Computed values

| Compound | Space group | System | Method | Calculated E_g^dir [eV] | observed |
|---|---|---|---|---|---|
| WMoSSe3 | P3m1, #156 | uniaxial strain ε = -0.8% along [11-20] | vdW-DF-cx | 1.358 | - |
| ScAlO3 | R3c, #161 | - | GW (G0W0 from PBE) | 7.471 | - |
| Sn2GeSiO8 | P3, #143 | - | HSE06@PBE | 4.585 | - |
| SnC | P3m1, #156 | - | HSE06@PBE | 1.395 | - |
| Sn5MgO6 | P4mm, #99 | +1.5% (001) biaxial strain | SCAN | 1.683 | - |
| Y3ScO6 | R3, #146 | - | r2SCAN | 5.078 | - |
| NaNbO3 | R3m, #160 | +1.6% (0001) biaxial strain | GW (G0W0 from PBEsol) | 5.008 | unstrained NaNbO3 (Pbcm): smallest direct gap = 4.45 eV (295 K, spectroscopic ellipsometry) |
| ordered AlP0.5As0.5 | R3m, #160 | - | PBE0 | 3.638 | - |
| B2NP | Amm2, #38 | - | HSEsol | 1.874 | - |
| CdZn2In2O6 | R3m, #160 | - | HSE06 | 1.890 | - |
| Sb2SeTe2 | R3m, #160 | - | LDA | 0.190 | Sb2SeTe2 (alloy, R-3m): band gap = 0.38 eV (4.2 K, infrared transmission) |
| HfZr2TiO8 | C222, #21 | - | HSE06 | 4.577 | - |